* Cs2LiLa(BO3)2 (Pbcm): HSE highest principal lattice thermal conductivity at room temperature from the Peierls–Boltzmann equation with the HSE06 hybrid functional 1.02 W m-1 K-1
* Mg2ZnO3 (P-3m1): HSE highest principal lattice thermal conductivity at room temperature from the Peierls–Boltzmann equation with the HSE06 hybrid functional 13.74 W m-1 K-1
* Ge1 Na2 O4 Zn1 (Pc): HSE highest principal lattice thermal conductivity at room temperature from the Peierls–Boltzmann equation with the HSE06 hybrid functional 8.13 W m-1 K-1, HSE06 gain in phonon thermal conductivity at room temperature on removing isotope scattering 0.8 %
* Al4 O8 Sn1 (C2/m): HSE highest principal lattice thermal conductivity at room temperature from the Peierls–Boltzmann equation with the HSE06 hybrid functional 29.85 W m-1 K-1
* wurtzite-derived zinc silicon nitride: HSE highest principal lattice thermal conductivity at room temperature from the Peierls–Boltzmann equation with the HSE06 hybrid functional 61.07 W m-1 K-1
* CdAlBiTe (Pmn21), temperature: 300: HSE highest principal lattice thermal conductivity at room temperature from the Peierls–Boltzmann equation with the HSE06 hybrid functional 5.95 W m-1 K-1, mean lattice contribution to the thermal conductivity at room temperature with all elements monoisotopic (Boltzmann equation, HSE06) 5.17 W m-1 K-1, four-phonon scattering fraction for heat-carrying phonons at room temperature (BTE, HSE06) 19.2 %, mean free path above which phonons carry half of the heat at room temperature (Boltzmann transport, HSE06) 159.8 nm, κL along a at room temperature (HSE06, BTE) 5.95 W m-1 K-1, phononic thermal conductivity κph parallel to the crystallographic b axis at room temperature from the BTE at the HSE06 level 4.48 W m-1 K-1
* wurtzite-derived orthorhombic zinc tin nitride (Pna21): HSE highest principal lattice thermal conductivity at room temperature from the Peierls–Boltzmann equation with the HSE06 hybrid functional 47.73 W m-1 K-1
* Ca1 Cd2 O3 (Cmcm), temperature: 300: HSE highest principal lattice thermal conductivity at room temperature from the Peierls–Boltzmann equation with the HSE06 hybrid functional 17.52 W m-1 K-1, mean lattice contribution to the thermal conductivity at room temperature with all elements monoisotopic (Boltzmann equation, HSE06) 11.48 W m-1 K-1, four-phonon scattering fraction for heat-carrying phonons at room temperature (BTE, HSE06) 10.5 %, mean free path above which phonons carry half of the heat at room temperature (Boltzmann transport, HSE06) 124.3 nm, κL along a at room temperature (HSE06, BTE) 8.45 W m-1 K-1, phononic thermal conductivity κph parallel to the crystallographic b axis at room temperature from the BTE at the HSE06 level 8.03 W m-1 K-1
* calcium scandate (Pnma): HSE highest principal lattice thermal conductivity at room temperature from the Peierls–Boltzmann equation with the HSE06 hybrid functional 11.02 W m-1 K-1
* Ga1 In1 O2 (Ima2), temperature: 300, grain: 20: HSE highest principal lattice thermal conductivity at room temperature from the Peierls–Boltzmann equation with the HSE06 hybrid functional 1.66 W m-1 K-1, mean lattice contribution to the thermal conductivity at room temperature with all elements monoisotopic (Boltzmann equation, HSE06) 1.43 W m-1 K-1, four-phonon scattering fraction for heat-carrying phonons at room temperature (BTE, HSE06) 20.8 %, mean free path above which phonons carry half of the heat at room temperature (Boltzmann transport, HSE06) 3.5 nm, κL along a at room temperature (HSE06, BTE) 1.66 W m-1 K-1, phononic thermal conductivity κph parallel to the crystallographic b axis at room temperature from the BTE at the HSE06 level 1.26 W m-1 K-1
* Ga1 Mg2 N4 Sb1 (Pmn21): HSE highest principal lattice thermal conductivity at room temperature from the Peierls–Boltzmann equation with the HSE06 hybrid functional 76.89 W m-1 K-1
* CaAu2O4 (I41/amd): HSE highest principal lattice thermal conductivity at room temperature from the Peierls–Boltzmann equation with the HSE06 hybrid functional 14.54 W m-1 K-1
* α-boron oxide (P3121): HSE highest principal lattice thermal conductivity at room temperature from the Peierls–Boltzmann equation with the HSE06 hybrid functional 8.69 W m-1 K-1
* kesterite CZTS, temperature: 300: HSE highest principal lattice thermal conductivity at room temperature from the Peierls–Boltzmann equation with the HSE06 hybrid functional 8.91 W m-1 K-1, mean lattice contribution to the thermal conductivity at room temperature with all elements monoisotopic (Boltzmann equation, HSE06) 8.59 W m-1 K-1, four-phonon scattering fraction for heat-carrying phonons at room temperature (BTE, HSE06) 18.0 %, mean free path above which phonons carry half of the heat at room temperature (Boltzmann transport, HSE06) 261.1 nm, κL along a at room temperature (HSE06, BTE) 8.33 W m-1 K-1, phononic thermal conductivity κph parallel to the crystallographic b axis at room temperature from the BTE at the HSE06 level 8.33 W m-1 K-1 [experiment: thermal conductivity = 5.1 W/(m K) (single crystal, 295 K, 3-omega method)]
* Mg1 O6 Ti2 Zn1 (R3): HSE highest principal lattice thermal conductivity at room temperature from the Peierls–Boltzmann equation with the HSE06 hybrid functional 6.24 W m-1 K-1
* Ca1 O3 (Aea2): HSE highest principal lattice thermal conductivity at room temperature from the Peierls–Boltzmann equation with the HSE06 hybrid functional 3.28 W m-1 K-1
* CaZrV2O8 (I-4m2): HSE highest principal lattice thermal conductivity at room temperature from the Peierls–Boltzmann equation with the HSE06 hybrid functional 6.46 W m-1 K-1, HSE06 gain in phonon thermal conductivity at room temperature on removing isotope scattering 0.32 %
* Au1 O2 Sc1 (R-3m): HSE highest principal lattice thermal conductivity at room temperature from the Peierls–Boltzmann equation with the HSE06 hybrid functional 28.74 W m-1 K-1
* M'-YTaO4 (P2/c): HSE highest principal lattice thermal conductivity at room temperature from the Peierls–Boltzmann equation with the HSE06 hybrid functional 7.03 W m-1 K-1
* chalcopyrite AgGaSe2 (I-42d), temperature: 300: HSE highest principal lattice thermal conductivity at room temperature from the Peierls–Boltzmann equation with the HSE06 hybrid functional 1.24 W m-1 K-1, mean lattice contribution to the thermal conductivity at room temperature with all elements monoisotopic (Boltzmann equation, HSE06) 1.22 W m-1 K-1, four-phonon scattering fraction for heat-carrying phonons at room temperature (BTE, HSE06) 26.0 %, mean free path above which phonons carry half of the heat at room temperature (Boltzmann transport, HSE06) 33.5 nm, κL along a at room temperature (HSE06, BTE) 1.24 W m-1 K-1, phononic thermal conductivity κph parallel to the crystallographic b axis at room temperature from the BTE at the HSE06 level 1.24 W m-1 K-1 [experiment: thermal conductivity = 1.1 W/(m K) (single crystal, in the basal plane)]
* Ba1 Mg1 Si1 (Pnma): HSE highest principal lattice thermal conductivity at room temperature from the Peierls–Boltzmann equation with the HSE06 hybrid functional 3.29 W m-1 K-1, HSE06 gain in phonon thermal conductivity at room temperature on removing isotope scattering 1.08 %
* Cu3 Se1 Te3 V1 (R3m), temperature: 300: HSE highest principal lattice thermal conductivity at room temperature from the Peierls–Boltzmann equation with the HSE06 hybrid functional 4.79 W m-1 K-1, mean lattice contribution to the thermal conductivity at room temperature with all elements monoisotopic (Boltzmann equation, HSE06) 4.62 W m-1 K-1, four-phonon scattering fraction for heat-carrying phonons at room temperature (BTE, HSE06) 12.0 %, mean free path above which phonons carry half of the heat at room temperature (Boltzmann transport, HSE06) 75.5 nm, κL along a at room temperature (HSE06, BTE) 4.43 W m-1 K-1, phononic thermal conductivity κph parallel to the crystallographic b axis at room temperature from the BTE at the HSE06 level 4.43 W m-1 K-1
* Mg3MoN4 (Pmn21): HSE highest principal lattice thermal conductivity at room temperature from the Peierls–Boltzmann equation with the HSE06 hybrid functional 41.66 W m-1 K-1
* pyrite-type MgSe2: HSE highest principal lattice thermal conductivity at room temperature from the Peierls–Boltzmann equation with the HSE06 hybrid functional 6.40 W m-1 K-1
* Cs2 Mg3 Te4 (Ibam), temperature: 300: HSE highest principal lattice thermal conductivity at room temperature from the Peierls–Boltzmann equation with the HSE06 hybrid functional 0.64 W m-1 K-1, mean lattice contribution to the thermal conductivity at room temperature with all elements monoisotopic (Boltzmann equation, HSE06) 0.52 W m-1 K-1, four-phonon scattering fraction for heat-carrying phonons at room temperature (BTE, HSE06) 18.0 %, mean free path above which phonons carry half of the heat at room temperature (Boltzmann transport, HSE06) 6.0 nm, κL along a at room temperature (HSE06, BTE) 0.64 W m-1 K-1, phononic thermal conductivity κph parallel to the crystallographic b axis at room temperature from the BTE at the HSE06 level 0.55 W m-1 K-1
* As2 Ca1 Ni1 O7 (P-1), temperature: 300: HSE (remark: without scattering by spins) highest principal lattice thermal conductivity at room temperature from the Peierls–Boltzmann equation with the HSE06 hybrid functional 2.08 W m-1 K-1, mean lattice contribution to the thermal conductivity at room temperature with all elements monoisotopic (Boltzmann equation, HSE06) 1.76 W m-1 K-1, κL along a at room temperature (HSE06, BTE) 1.93 W m-1 K-1, phononic thermal conductivity κph parallel to the crystallographic b axis at room temperature from the BTE at the HSE06 level 1.49 W m-1 K-1, component of the lattice thermal conductivity tensor along c at room temperature (DFT-HSE06, BTE) 1.79 W m-1 K-1
* perovskite neodymium scandate: HSE highest principal lattice thermal conductivity at room temperature from the Peierls–Boltzmann equation with the HSE06 hybrid functional 5.51 W m-1 K-1
* P2O5 (Fdd2): HSE highest principal lattice thermal conductivity at room temperature from the Peierls–Boltzmann equation with the HSE06 hybrid functional 5.34 W m-1 K-1
* lithium orthotantalate (P2/c): HSE highest principal lattice thermal conductivity at room temperature from the Peierls–Boltzmann equation with the HSE06 hybrid functional 3.15 W m-1 K-1
* B2 Ca1 Ge1 O6 (R-3): HSE highest principal lattice thermal conductivity at room temperature from the Peierls–Boltzmann equation with the HSE06 hybrid functional 15.04 W m-1 K-1
* RuP4 (C2221), temperature: 300: HSE highest principal lattice thermal conductivity at room temperature from the Peierls–Boltzmann equation with the HSE06 hybrid functional 42.19 W m-1 K-1, mean lattice contribution to the thermal conductivity at room temperature with all elements monoisotopic (Boltzmann equation, HSE06) 38.32 W m-1 K-1, four-phonon scattering fraction for heat-carrying phonons at room temperature (BTE, HSE06) 1.6 %, mean free path above which phonons carry half of the heat at room temperature (Boltzmann transport, HSE06) 122.6 nm, κL along a at room temperature (HSE06, BTE) 42.19 W m-1 K-1, phononic thermal conductivity κph parallel to the crystallographic b axis at room temperature from the BTE at the HSE06 level 37.00 W m-1 K-1
* Ag1 Al1 Te4 Zn2 (I-42m), temperature: 300: HSE highest principal lattice thermal conductivity at room temperature from the Peierls–Boltzmann equation with the HSE06 hybrid functional 4.95 W m-1 K-1, mean lattice contribution to the thermal conductivity at room temperature with all elements monoisotopic (Boltzmann equation, HSE06) 4.91 W m-1 K-1, four-phonon scattering fraction for heat-carrying phonons at room temperature (BTE, HSE06) 18.8 %, mean free path above which phonons carry half of the heat at room temperature (Boltzmann transport, HSE06) 163.6 nm, κL along a at room temperature (HSE06, BTE) 4.95 W m-1 K-1, phononic thermal conductivity κph parallel to the crystallographic b axis at room temperature from the BTE at the HSE06 level 4.95 W m-1 K-1